RuO4 in C2/c / optB86b-vdW / calculated energy band gap: 2.4 eV
IrSbS in Pca2₁, #29 / r2SCAN+rVV10 / calculated energy band gap: 1.3 eV
Na2PdC2 in P-3m1 / HSE06 / calculated energy band gap: 1.5 eV; vs experiment: smallest direct gap = 2.09 eV (powder, diffuse reflectance)
Al₆AsP₅ in C2, #5 / DD-r2SCANH with spin-orbit coupling / calculated energy band gap: 2.4 eV
CuSi₂BN₄ in Pmn2₁, #31 / HSE06 / calculated energy band gap: 4.0 eV
BaB₃N₄H in Pnma, #62 / r2SCAN / calculated energy band gap: 3.0 eV
Al₃GaTe₆ in P2₁, #4 / r2SCAN+rVV10 / calculated energy band gap: 1.5 eV
Be₂CaN₂ in P2₁/c, #14 / HSEsol / calculated energy band gap: 3.1 eV
Cu₂Li₂SiTe₃Se in Pnma, #62 / HSE06 with spin-orbit coupling / calculated energy band gap: 1.4 eV
Ga₂BeGeN₄ in Pmn2₁, #31 / DD-RSH-CAM with spin-orbit coupling / calculated energy band gap: 4.5 eV
Mg₅Ag₄Na₆Si₅O₂₀ in Pc, #7 / HSE06 / calculated energy band gap: 3.6 eV
CsNi9In2Sn5 in P-6m2 / r2SCAN+rVV10 / calculated energy band gap: 0.0 eV